Pd₆AlTe (No. 123)
functional: r²SCAN
volume: 15.6 Å³/atom

CsRbCuP (P21/m)
functional: r2SCAN+rVV10
volume: 30.1 Å³/atom

FeAlO₄ (No. 109)
functional: r2SCAN+U
volume: 9.0 Å³/atom

Zr3Cu4Sn4 (I-42m)
functional: r²SCAN
volume: 21.1 Å³/atom

CaYNi₄In₂ (No. 25)
functional: r²SCAN
volume: 17.8 Å³/atom

Ti₃V₃Ga₂ (No. 155)
functional: r²SCAN
volume: 15.2 Å³/atom

CuZnTi(PO₄)₃ (No. 161)
functional: r²SCAN
volume: 11.8 Å³/atom

RaTa₂O₆ (No. 55)
functional: r²SCAN
volume: 14.2 Å³/atom

TiNbPt₂ (No. 123)
functional: r²SCAN
volume: 15.7 Å³/atom

NaPd₂PtSi₂ (No. 44)
functional: r²SCAN
volume: 16.3 Å³/atom

Cs₂Fe(CO₃)₂ (No. 12)
functional: r2SCAN+U
volume: 15.5 Å³/atom

La₂Mg₂In (No. 12)
functional: r²SCAN
volume: 28.7 Å³/atom

LaAsSe (No. 62)
functional: r2SCAN+rVV10
volume: 25.5 Å³/atom

CaBiAuSe₃ (No. 11)
functional: r2SCAN+rVV10
volume: 24.4 Å³/atom

LuCuB₅O₁₀ (No. 72)
functional: r2SCAN+U
volume: 9.7 Å³/atom
lab value: LuCuB5O10 (Iba2): volume = 9.70 Å³/atom (diffraction)

Cu5FeO8 (F-43m)
functional: r2SCAN+U
volume: 10.0 Å³/atom